rev-vdW-DF2 gives orthorhombic calcium iridate [Cmcm] a unit-cell parameter a of 3.187 angstrom, a unit-cell parameter b of 9.751 angstrom and a c-axis lattice parameter of 7.295 angstrom. Experiment gives it a = 3.136, b = 9.882, c = 7.299 Å (205 K, diffraction, on the paper's own axes).
PBE gives Li2Pd3B [P4332] a volume per atom of 13 Å3/atom. In the lab, it shows a volume of 12.83 Å³/atom (diffraction).
r2SCANh predicts that orthorhombic CsCuZrS3 [Cmcm] (using the r²SCAN-relaxed structure) has a calculated E_g of 1.5 eV. As measured, CsCuZrS3 (Cmcm) has a band gap of 1.42 eV (diffuse reflectance).
an optimally tuned hybrid with spin-orbit coupling predicts that ThOSe [P4/nmm] (on the r2SCAN structure) has a calculated E_g (direct) of 1.69 eV. In the lab, it shows a band gap of 1.65 eV (single crystal, single-crystal optical absorption).
r2SCAN0 predicts that hexagonal caesium manganese bromide [P6_3/mmc] has an isotropic shear modulus of 5.75 GPa, a polycrystalline Young's modulus E of 15.3 GPa, an isotropic Poisson ratio ν of 0.331, an elastic stiffness c11 of 27.8 GPa, an elastic stiffness c12 of 9.5 GPa and an elastic stiffness c13 of 5.0 GPa.
r2SCAN gives NaCl-type caesium hydride an elastic stiffness c33 of 24.8 GPa, an elastic stiffness c44 of 4.6 GPa and an elastic stiffness c66 of 4.6 GPa.
DD-RSH-CAM with spin-orbit coupling gives hexagonal lanthanum tribromide [P6_3/m] (after r2SCAN+rVV10 structural relaxation) a calculated E_g of 5.4 eV. In the lab, it shows an optical gap of 5.4 eV (10 K, synchrotron luminescence excitation spectra).
r2SCAN predicts that B1 calcium monoselenide has a polycrystalline Young's modulus E of 88.2 GPa, an elastic stiffness c12 of 20.1 GPa, an elastic stiffness c13 of 20.1 GPa, an elastic stiffness c44 of 29.9 GPa and an elastic stiffness c66 of 29.9 GPa.
HSE06+D3 predicts that A15 V3Ir has a unit-cell parameter a of 4.663 angstrom. In the lab, V3Ir (Pm-3n) shows a = 4.79 Å (A15).
vdW-DF2 gives orthorhombic Rb4Ge(P2Se6)2 [Pca2_1] a volume per atom of 33 Å3/atom. When it is measured, the volume is 30.18 Å³/atom (293 K, diffraction).
revPBE+D3 predicts that orthorhombic YFO [Pnma] (remark: of the electrons alone, at long wavelengths) has a RI of 3.33 and an optical anisotropy Δn of 0.199. Measurements on YFeO3 (Pnma) find a size of the birefringence of 0.034 (single crystal, n_a - n_b, light along c, wavelengths 1100-1800 nm; later compensator data somewhat smaller, polarization rotation spectrum).
rev-vdW-DF2 gives hexagonal potassium enneahydridorhenate [P-62m] a calculated E_g of 5.0 eV.
PET-MAD, harmonic, on a structure that the potential relaxed and DFT didn't gives zinc-blende gallium monoarsenide a TO phonon frequency at Γ of 259 cm⁻¹. In experiments on it, the zone-centre TO phonon is 269 cm⁻¹ (zincblende, 300 K, high-resistivity, oscillator fit to infrared data).
LDA predicts that Ag2WO4 [Pnn2] (remark: the highest of several in any direction) has an ω_LO(Γ) of 886 cm⁻¹.
PBE+D3 predicts that zircon-type scandium(III) phosphate (remark: the highest polar mode's) has a TO phonon frequency at Γ of 1041 cm⁻¹.
r2SCAN with independent particles and G0W0's gap, at 589 nm predicts that cubic BaF2 [Fm-3m] (on the r2SCAN structure) has a RI of 1.47 and an optical anisotropy Δn of 0.000. In experiments on it, the refractive index is 1.5 (rounded value).
rev-vdW-DF2 predicts that scacchite (manganous chloride) has a Mn spin moment of 4.32 μB.
revPBE gives hexagonal Co2Al5 [P6_3/mmc] a volume per atom of 14 Å3/atom. Measurements on it find a volume of 13.67 Å³/atom (diffraction).
vdW-DF-cx gives cubic silicon hexaboride a formation energy from the elements of 0.5 eV/atom. In experiments on SiB6 (phase not stated), the formation enthalpy is -122 kJ/mol.
BEEF-vdW, with its ensemble's spread predicts that tetragonal Cr5Si3 [I4/mcm] has a formation energy from the elements of -0.3 eV/atom. Experimentally, it has a formation enthalpy of -50.5 kcal/mol (298 K).
LAK gives chalcocyanite (cupric sulfate) a volume per atom of 11 Å3/atom. In experiments on it, the volume is 11.36 Å³/atom (diffraction).
HSE06+D3 gives CaSnO3 [Pnma] a bulk modulus K of 177 GPa. Measurements on CaSnO3 (Pnma) find a bulk modulus of 163 GPa.
rev-vdW-DF2 predicts that chalcopyrite CGSe has a formation energy from the elements of -0.5 eV/atom. As measured, it has a formation enthalpy of -316.6 kJ/mol.
B3LYP gives tetragonal Sm2Ti2O5S2 [I4/mmm] (using the r²SCAN-relaxed structure) (remark: 4f levels left out) a calculated E_g (direct) of 2.25 eV. Experimentally, Sm2Ti2O5S2 (I4/mmm) has a band gap of 2.0 eV (approximate value).
PBE gives monoclinic CsInTe2 [C2/c] a volume per atom of 46 Å3/atom. When it is measured, the volume is 42.56 Å³/atom (293 K, diffraction).
BLYP gives Ba2ZnSi2O7 [C2/c] (remark: of the electrons alone, at long wavelengths) a RI of 1.75 and an optical anisotropy Δn of 0.0248.
optB86b-vdW gives monoclinic Pb4(BO3)2(SO4) [P2_1/c] a formation energy from the elements of -1.8 eV/atom.
r2SCANh gives α-elemental iron a volume per atom of 12 Å3/atom. In experiments on it, the volume is 11.73 Å³/atom (diffraction).
LDA gives Heusler Co2FeGe [Fm-3m] a formation energy from the elements of -0.1 eV/atom. In the lab, it shows a formation enthalpy of -46 kJ/mol (give or take 0.022, at 298 K, by direct synthesis calorimetry).
PBE0 gives Rh2Si [Pnma] a formation energy from the elements of -1.0 eV/atom.
BLYP predicts that rutile titanium(IV) oxide [P4_2/mnm] has a calculated E_g (direct) of 1.81 eV. Experiment gives it a smallest direct gap of 3.2 eV (rutile).
revPBE+D3 gives Mg2Si [Fm-3m] a calculated E_g of 0.2 eV. When it is measured, the band gap is 0.77 eV (antifluorite, 0 K).